DFT results

Compound, Symmetry, Case, measured, Theory, Result
K2Ga3, I4/mmm, "Hg substituting for Ga (4-fold site), 3.33% Hg", -, LDA, length of lattice vector a 5.984 Å; c-axis length 14.21 Å; average distance from the dopant site to its 4 nearest neighbors 2.832 Å; relative change in mean atomic volume 0.318 %
fluorite-type PtAl2, Fm-3m, -, "a = 5.922 Å (cubic), density 7.963 g/cm³ (X-ray)", PBEsol, length of lattice vector a 5.893 Å; ρ_calc 8.085 g cm⁻³; mean NN distance 2.552 Å; minimum interatomic distance 2.552 Å
IrTe₂, P3̄m1, "Nb_{Ir} defect, 11.1% Nb", -, PBE+D3(BJ), length of lattice vector a 3.904 Å; c-axis length 5.497 Å; average distance from the dopant site to its 6 nearest neighbors 2.791 Å; relative change in mean atomic volume 1.899 %
ordered Sc₀.₅In₀.₅N, P2/m, "Se_{N} defect (site 4 of 4), 8.33% Se", -, r²SCAN, length of lattice vector a 5.730 Å; lattice constant b 3.310 Å; c-axis length 8.131 Å; average distance from the dopant site to its 6 nearest neighbors 2.546 Å; relative change in mean atomic volume 6.308 %
ScPb2TaO6, Amm2, "In substituting for Pb, 1 in 6", -, PBE, length of lattice vector a 8.148 Å; lattice constant b 5.845 Å; c-axis length 5.966 Å; average distance from the dopant site to its 3 nearest neighbors 2.265 Å; relative change in mean atomic volume -0.077 %
PtPBr, P3m1, -, -, r2SCAN+D3(BJ), length of lattice vector a 3.490 Å; c-axis length 6.209 Å
Cr₂Ti₃N₅, C2/m, -, -, PBEsol, length of lattice vector a 9.248 Å; lattice constant b 4.176 Å; c-axis length 6.538 Å; ρ_calc 5.872 g cm⁻³; mean NN distance 2.050 Å; lattice parameter β (conventional cell) 134.6 °
ordered Ga₀.₅Al₀.₅P, P1, -, -, PBEsol, length of lattice vector a 3.858 Å; lattice constant b 6.679 Å; c-axis length 6.681 Å
Pd₂MoNbSi₂, Pmn2₁, -, -, PBE, length of lattice vector a 3.718 Å; lattice constant b 6.453 Å; c-axis length 7.483 Å; ρ_calc 8.471 g cm⁻³; mean NN distance 2.487 Å; minimum interatomic distance 2.377 Å
ordered Si₀.₅Ge₀.₅, P3m1, "P_{Ge} defect (site 1 of 3), 1 in 12", -, PBEsol, length of lattice vector a 3.918 Å; c-axis length 9.472 Å; average distance from the dopant site to its 4 nearest neighbors 2.344 Å; relative change in mean atomic volume -1.378 %
GaS, -, sheet, -, PBEsol, length of lattice vector a 3.562 Å; out-of-plane distance between the outermost atoms 4.614 Å
wurtzite InP, P6₃mc, "Pb_{In} defect, 1 in 18", -, LDA, length of lattice vector a 4.140 Å; c-axis length 6.775 Å; average distance from the dopant site to its 4 nearest neighbors 2.654 Å; relative change in mean atomic volume 1.407 %
Cd2STe, P3m1, -, -, PBEsol, length of lattice vector a 4.355 Å; c-axis length 7.160 Å; ρ_calc 5.430 g cm⁻³; mean NN distance 2.601 Å; average distance from S to its 4 nearest neighbors 2.582 Å
CaMgF4, P4/mmm, "Na substituting for Ca, 1 in 4", -, PBE, length of lattice vector a 3.673 Å; c-axis length 5.390 Å; average distance from the dopant site to its 8 nearest neighbors 2.392 Å; relative change in mean atomic volume -0.458 %
SnPtS4, P-3m1, "Sb substituting for Sn, under +2% of biaxial strain in the (0001) plane, 1 in 4", -, PBE+D3(BJ), length of lattice vector a 3.687 Å; c-axis length 10.30 Å; average distance from the dopant site to its 6 nearest neighbors 2.642 Å; relative change in mean atomic volume -0.195 %
AlV, P4/mmm, -, -, PBE, length of lattice vector a 2.673 Å; c-axis length 4.019 Å; ρ_calc 4.507 g cm⁻³; mean NN distance 2.673 Å; minimum interatomic distance 2.673 Å
Ti₂ZrHfSi₈, Cm, "Ta_{Ti} defect, 12.5% Ta", -, r²SCAN, length of lattice vector a 7.192 Å; lattice constant b 7.223 Å; c-axis length 7.323 Å; average distance from the dopant site to its 10 nearest neighbors 2.699 Å; relative change in mean atomic volume 0.138 %
ordered Al₀.₅Ga₀.₅As, Cm, "Ge_{Ga} defect (site 1 of 3), 16.7% Ge", -, PBEsol, length of lattice vector a 14.90 Å; lattice constant b 4.048 Å; c-axis length 9.560 Å; average distance from the dopant site to its 4 nearest neighbors 2.510 Å; relative change in mean atomic volume 0.622 %
MoPt2-type Ni₂V, -, -, "a = 2.559, b = 3.549, c = 7.641 Å (diffraction, on the paper's own axes)", PBEsol, length of lattice vector a 2.495 Å; lattice constant b 3.521 Å; c-axis length 7.504 Å; ρ_calc 8.479 g cm⁻³; mean NN distance 2.487 Å; minimum interatomic distance 2.485 Å
TiWS₂Te₂, P6̄m2, "Sb_{Te} defect, 1 in 8", -, PBE+D3(BJ), length of lattice vector a 3.243 Å; c-axis length 13.51 Å; average distance from the dopant site to its 3 nearest neighbors 2.868 Å; relative change in mean atomic volume -0.160 %
Si3CSn2, P3m1, "Bi substituting for Si (next to 1 Si and 3 Sn), 1 in 12", -, r²SCAN, length of lattice vector a 3.832 Å; c-axis length 9.934 Å; average distance from the dopant site to its 4 nearest neighbors 2.870 Å; relative change in mean atomic volume 1.230 %
fluorite-type In₂Pt, -, "Ir_{Pt} defect, 1 in 8", -, r²SCAN, length of lattice vector a 6.405 Å; average distance from the dopant site to its 8 nearest neighbors 2.746 Å; relative change in mean atomic volume -0.288 %
ordered In₀.₇₅Ga₀.₂₅N, Pm, -, -, PBEsol, length of lattice vector a 8.169 Å; lattice constant b 3.436 Å; c-axis length 8.212 Å; ρ_calc 6.790 g cm⁻³; mean NN distance 2.061 Å; lattice parameter β (conventional cell) 93.99 °
ordered Hf₀.₅Ti₀.₅Se₂, C2/m, -, -, PBE+D3(BJ), length of lattice vector a 13.46 Å; lattice constant b 3.604 Å; c-axis length 6.244 Å; ρ_calc 6.702 g cm⁻³; mean NN distance 2.583 Å; lattice parameter β (conventional cell) 117.5 °
InSb, Pmmn, -, "InSb (cubic, F-43m): density 5.775 g/cm³ (300 K)", PBE, length of lattice vector a 4.360 Å; lattice constant b 6.032 Å; c-axis length 4.387 Å; ρ_calc 6.810 g cm⁻³; mean NN distance 3.053 Å; minimum interatomic distance 3.053 Å
Sb₂SeTe₂, P1, "As_{Te} defect (site 2 of 4), 1 in 12", -, PBE+D3(BJ), length of lattice vector a 4.148 Å; lattice constant b 7.202 Å; c-axis length 10.06 Å; average distance from the dopant site to its 6 nearest neighbors 2.932 Å; relative change in mean atomic volume -2.220 %
Zn₃S₂Se, R3m, "Cl_{S} defect (site 2 of 4), 8.33% Cl", -, r²SCAN, length of lattice vector a 3.903 Å; c-axis length 57.42 Å; average distance from the dopant site to its 4 nearest neighbors 2.563 Å; relative change in mean atomic volume 2.267 %
MoTiN₂, P6̄, "Hf_{Ti} defect (site 1 of 3), 16.7% Hf", -, PBEsol, length of lattice vector a 5.089 Å; c-axis length 5.577 Å; average distance from the dopant site to its 6 nearest neighbors 2.151 Å; relative change in mean atomic volume 2.009 %
Sn3GeO8, Cmmm, "In substituting for Sn (site 2 of 2), 1 in 6", -, PBEsol, length of lattice vector a 6.667 Å; lattice constant b 6.641 Å; c-axis length 6.309 Å; average distance from the dopant site to its 6 nearest neighbors 2.141 Å; relative change in mean atomic volume 1.359 %
WGe2, I4/mmm, -, "a = 3.32, c = 8.192 Å (β, MoSi2 type, synthesised at high pressure), density 12.1 g/cm³ (MoSi2 type, X-ray density, Ge-rich limit of homogeneity range, X-ray powder diffraction)", PBE, length of lattice vector a 3.342 Å; c-axis length 8.282 Å; ρ_calc 11.81 g cm⁻³; mean NN distance 2.701 Å; average distance from Ge to its 10 nearest neighbors 2.746 Å
InTe, P63/mmc, -, InTe (I4/mcm): density 6.29 g/cm³ (298 K), PBE+D3(BJ), length of lattice vector a 4.317 Å; c-axis length 17.57 Å; ρ_calc 5.678 g cm⁻³; mean NN distance 2.825 Å; average spacing between neighboring layers 8.785 Å
cubic SnRbI₃, -, -, -, PBE, length of lattice vector a 6.257 Å; ρ_calc 3.964 g cm⁻³; mean NN distance 3.388 Å; average distance from Rb to its 12 nearest neighbors 4.425 Å